rev-vdW-DF2 gives ReTe2 (P-3m1) a calculated band gap of 0.0 eV.
HSE06 predicts that Zr4FeNiAs2 (Pm) has a volume of 18 Å3/atom.
LDA predicts that Fe2In (P-3m1) has a calculated band gap of 0.0 eV.
HSE06 gives V2GaC (R-3m) a calculated band gap of 0.0 eV.
PBEsol predicts that Ta4FeZn (P4/mmm) has a volume of 16 Å3/atom.
optB88-vdW gives Ca3BiClBr2 (P4/mmm) a volume of 32 Å3/atom.
vdW-DF-cx gives PSF3 (Pmn2_1) (at 4 GPa) a hole effective mass mh* harmonically averaged over directions of 1.605 m0.
optB88-vdW gives Ge3Se (Cmcm) (remark: doubtful: it includes the strain energy of another functional's geometry) a heat of formation of 0.2 eV/atom.
r2SCAN predicts that Hg2ZnSb2 (P3m1) (-1% biaxial strain in the (0001) plane) has a D(E) averaged from about 0.2 eV below to about 0.2 eV above EF of 0.410 states/eV per atom, an E(ε) − E(0) of 1.501 meV/atom and a direction-averaged in-plane stress σip (positive for tension) of -0.837 GPa.
r2SCAN predicts that Ga2SeSTe (Cc) (applied [010]–[001] shear of +4.5%) has a nearest-neighbor distance averaged over all atoms of 2.388 Å, a distance from gallium to the closest atom in its first coordination shell of 2.292 Å and a longest Ga–neighbour distance in the first coordination sphere of 2.578 Å.
LDA predicts that CoIrNi2Cu2 (C2/m) (at the lattice parameters of CoIrPt2Cu2) has a total magnetic moment per atom of 0.5 μB per atom.
HSE03 gives Sr3PbO4 (Pm-3m) (at the lattice parameters of Sr3CaO4) a calculated band gap of 1.9 eV.
r2SCAN-L gives 1T-PdSe2 (initial structure: 1T (octahedral)) (remark: doubtful: it includes the strain energy of another functional's geometry) an energy per atom referenced to the Pnnm structure of -33.47 meV/atom.
PBEsol gives CaLaN (P4/nmm) a volume of 26 Å3/atom.
PET-MAD-S 1.6 (machine-learned potential) gives HgCl2 (P-3m1) (remark: doubtful: it includes the strain energy of another functional's geometry) a heat of formation of -0.8 eV/atom. Experimentally, HgCl2 (Pnma) has a formation enthalpy of -224.3 kJ/mol (298.15 K).
r2SCAN predicts that oldhamite (CaS) has a volume of 23 Å3/atom. Experimentally, CaS (Fm-3m) has a volume of 23.03 Å³/atom (diffraction).
HISS gives C3H5I5NNb (Pna2_1) a calculated band gap of 1.9 eV.
EAM (force field) gives CoNiCu3 (Fmm2) (Fmm2 order) a volume of 12 Å3/atom.
PBEsol+DMFT gives Nb2AlMo (Fm-3m) a largest paramagnetic-state d-shell local moment at long times of 0.172 μB, a max. instantaneous d moment of 1.751 μB and a quasiparticle mass renormalisation of 1.123.
rev-vdW-DF2 predicts that Ti2VSSe5 (P3m1) (+1.5% shear strain between [11-20] and [1-100]) has a nearest-neighbor distance averaged over all atoms of 2.498 Å, a distance from sulfur to the closest atom in its first coordination shell of 2.368 Å and a longest S–neighbour distance in the first coordination sphere of 2.381 Å.
r2SCAN predicts that Zr10NbW (P-1) has a heat of formation of 0.1 eV/atom.
r2SCAN gives Hf3NbRh12 (Im-3m) (at 6 GPa) a unit-cell edge length a of 7.744 Å, a mass per unit volume of 13.32 g/cm³, a nearest-neighbor distance averaged over all atoms of 2.724 Å, a distance from rhodium to the closest atom in its first coordination shell of 2.720 Å, a longest Rh–neighbour distance in the first coordination sphere of 2.755 Å and a volume change of -2.253 %.
rVV10 gives NbWZr2S8 (P3m1) (at 1 GPa) a calculated band gap of 0.0 eV.
r2SCAN gives B7N5P2 (R3m) (+0.75% (11-20) biaxial strain) a cell length c of 48.24 Å, a mass per unit volume of 3.274 g/cm³, a nearest-neighbor distance averaged over all atoms of 1.615 Å, a distance from nitrogen to the closest atom in its first coordination shell of 1.562 Å, a longest N–neighbour distance in the first coordination sphere of 1.683 Å and an ε⊥ (normal to the (11-20) plane) of -0.319 %.